Computed values

ordered Mo₀.₂₅W₀.₇₅ (Ama2) by PET-MAD-S 1.6 (machine-learned potential) -> mean atomic volume 16.1 Å^3/atom
niobium disulfide (P3̄m1) by PBE+D3(BJ) -> mean atomic volume 18.2 Å^3/atom
D022-TiGa₃ (I4/mmm) by DFT-LDA -> mean atomic volume 14.8 Å^3/atom; vs lab value: volume 15.75 Å³/atom (diffraction)
platinum silicide (Pm3̄m), pressure: 1.5 GPa by MACE-MPA-0 (machine-learned potential) -> mean atomic volume 14.4 Å^3/atom; vs lab value: PtSi (Pnma) at ambient pressure: volume 14.95 Å³/atom (diffraction)